C10H26IKN2O6 (P-1): theory against experiment

### Volume
| source | value | notes |
|---|---|---|
| r²SCAN+rVV10 | 8.98 Å³/atom | calculated |
| expt. | 9.58 Å³/atom | 293 K, diffraction |